Q: What does derived from perturbation theory for the dielectric response (r2SCAN) give for orthorhombic BiCuTe₂ (space group Pnma, orthorhombic)?
A: The largest principal refractive index is 4.75 and the mean Born charge of Bi is 3.66 e.

Q: What does r2SCAN meta-GGA give for γ-TeO₂?
A: The highest vibration at Γ, without the longitudinal shift is 812 cm⁻¹, the strongest Raman line between 120 and 400 cm⁻¹ is 183 cm⁻¹, the scattering efficiency of the strongest Raman line between 120 and 400 cm⁻¹ is 322.7 10⁻⁹ per cm and steradian, the share of the strongest Raman line between 120 and 400 cm⁻¹ in the spectrum's area is 12 % and the scattering efficiency of all the Raman lines between 120 and 400 cm⁻¹, longitudinal ones aside is 700.0 10⁻⁹ per cm and steradian.
As measured, TeO2 (alpha-TeO2 tetragonal, P41212) has a highest zone-centre phonon of 784 cm⁻¹ (single crystal, polarized Raman).

Task: estimate the r2SCAN meta-GGA result for orthorhombic Mg₂InPN₄ (space group Pmn2₁, orthorhombic).
Answer: density 4.38 g/cm³, energy above competing phases 8 meV/atom and cohesive energy 4.41 eV/atom

Q: What does r2SCAN+rVV10 give for tetragonal BaCdSbF (space group P4/nmm, tetragonal)?
A: The lattice thermal conductivity along a at 300 K by the Boltzmann equation in r2SCAN is 2.87 W/(m K), the lattice thermal conductivity along b at 300 K by the Boltzmann equation in r2SCAN is 2.87 W/(m K), the lattice thermal conductivity along c at 300 K by the Boltzmann equation in r2SCAN is 1.77 W/(m K), the free path beyond which half of the heat is carried at 300 K by the Boltzmann equation in r2SCAN is 31.7 nm, the mean lattice thermal conductivity with one isotope of each element at 300 K by the Boltzmann equation in r2SCAN is 2.51 W/(m K) and the share of the heat-carrying phonons' scattering that is by four-phonon collisions at 300 K by the Boltzmann equation in r2SCAN is 8.7 %.

Q: What does derived from HSE06, and from the Bethe-Salpeter equation (on r2SCAN's bands, from G0W0's gap), with any spin-orbit correction give for cubic Ba₂InTaO₆ (space group Fm3̄m, cubic)?
A: The photon energy of the first bright exciton, with its try's spin-orbit shift is 5.67 eV.

Q: What does HSE06 hybrid DFT give for monoclinic Na₅TaO₅ (space group C2/c, monoclinic) (temperature: 300)?
A: The lattice thermal conductivity in its best direction at 300 K by the Boltzmann equation in HSE06 is 3.40 W/(m K), the mean lattice thermal conductivity with one isotope of each element at 300 K by the Boltzmann equation in HSE06 is 2.77 W/(m K), the share of the heat-carrying phonons' scattering that is by four-phonon collisions at 300 K by the Boltzmann equation in HSE06 is 7.7 %, the free path beyond which half of the heat is carried at 300 K by the Boltzmann equation in HSE06 is 19.3 nm, the lattice thermal conductivity along a at 300 K by the Boltzmann equation in HSE06 is 3.17 W/(m K) and the lattice thermal conductivity along b at 300 K by the Boltzmann equation in HSE06 is 2.27 W/(m K).

Task: estimate the the bands' velocities (r2SCAN, with PBEsol's spin-orbit correction) result for Li2Tl (space group Cmcm).
Answer: plasma energy in r2SCAN, with any correction for spin-orbit coupling 5.07 eV

Q: What does r2SCAN+rVV10 give for triclinic Ca₃Al₃N₅ (space group P1̄, triclinic)?
A: The computed band gap is 3.2 eV.

Task: estimate the r2SCAN meta-GGA result for TiV2C3 (space group P-3m1).
Answer: resistivity at 300 K of a square wire 8 nm wide in r2SCAN 61.0 μΩ cm

Task: estimate the r2SCAN with independent particles and HSE06's gap, at 589 nm result for rhombohedral Cd₂SiO₄ (space group R3̄, rhombohedral).
Answer: birefringence at 589 nm, if that lies below the direct gap 0.025 and refractive index at 589 nm, if that lies below the direct gap 1.74

Task: estimate the r2SCAN+rVV10 result for monoclinic MgBi₂ (space group C2/m, monoclinic).
Answer: spin polarisation of the current, negative for the minority spin 0.00 %, root-mean-square Fermi velocity 9.37 10⁵ m/s, lowest plasma frequency of any direction 2.94 eV, resistivity times mean free path 15.7 10⁻¹⁶ Ω m², resistivity times mean free path, along the best axis 9.0 10⁻¹⁶ Ω m² and resistivity times mean free path, along the worst axis 44.7 10⁻¹⁶ Ω m²

Task: estimate the r2SCAN+rVV10 result for tetragonal BaSe₂S (space group P4̄2₁m, tetragonal).
Answer: density 4.96 g/cm³, energy above competing phases 52 meV/atom and cohesive energy 3.91 eV/atom

Task: estimate the r2SCAN+U, with HSE06's ε∞ result for tetragonal CrTaO₄ (space group I4₁md, tetragonal).
Answer: static permittivity 26
Experiment gives CrTaO4 (P42/mnm) a static permittivity of 9.7 (ceramic, at 4 GHz).

Task: estimate the r2SCAN meta-GGA result for orthorhombic Na₂CaBi₂Nb₄O₁₅ (space group Cmc2₁, orthorhombic).
Answer: shear modulus 61 GPa and Young's modulus 149 GPa

Task: estimate the r2SCAN+U result for monoclinic Mn₅O₈ (space group C2/m, monoclinic).
Answer: free path beyond which half of the heat is carried at 300 K by the Boltzmann equation in r2SCAN+U 50.8 nm and share of the heat-carrying phonons' scattering that is by four-phonon collisions at 300 K by the Boltzmann equation in r2SCAN+U 4.9 %

Q: What does r2SCAN meta-GGA give for monoclinic MnFe₆Ga₃ (space group P2₁/m, monoclinic)?
A: The density is 7.84 g/cm³, the energy above competing phases is 94 meV/atom, the cohesive energy is 4.03 eV/atom and the states at Fermi level is 0.45 per eV per atom.